Computed values

Crystal & Symmetry & Case & Functional & Result & measured \\
\hline
wurtzite ZnS & No. 186 & - & WC & bulk modulus 73 GPa & bulk modulus 76 GPa (single crystal) \\
ZnCdSe2 & R3m & 2 + 2 superlattice & Stillinger-Weber (force field) & volume 25.1 Å³ per atom & - \\